Computed values

cubic Ba₂TlTaO₆ in Fm3̄m, +0.8% uniaxial strain along [001]
functional: HSE06
remark: without LO-TO splitting
top zone-centre optical mode: 820 1/cm

tetragonal Zr₂Pt₂GaSb in I4̄2d, +0.8% uniaxial strain along [110]
functional: DD-PBE0
computed band gap: 1.27 eV

Zn2TeSe in Cm, +2.4% biaxial strain in the (001) plane
functional: HSE06
computed band gap: 2.11 eV
experiment: unstrained ZnSe0.5Te0.5 (alloy, F-43m): band gap = 2.3 eV

tetragonal Ni₂RhAl in P4/mmm
functional: r2SCAN+SOC
density of electronic states g(E) within roughly 0.2 eV on either side of the Fermi level: 0.734 states/eV per atom
maximum local spin moment: 0.510 μ_B
largest absolute orbital contribution to an atom's magnetic moment: 0.028 μ_B

trigonal WMoSi₄C₆ in P3m1
functional: r2SCAN+SOC
computed band gap: 0.00 eV

orthorhombic Ca₄Bi₆O₁₃ in Amm2, at 10 GPa
functional: HSE06
computed minimum direct energy gap: 2.837 eV
experiment: Ca4Bi6O13 (Amm2) at ambient pressure: band gap = 2.82 eV (powder, diffuse reflectance)

KFePb2O6 in R3
functional: LDA
remark: not the ground state; doubtful: it relaxed to a cell whose proportions differ from the given one's by over 8%
volume: 13.4 Å^3/atom

monoclinic Al₃GaO₆ in Pc
functional: r²SCAN
volume: 8.6 Å^3/atom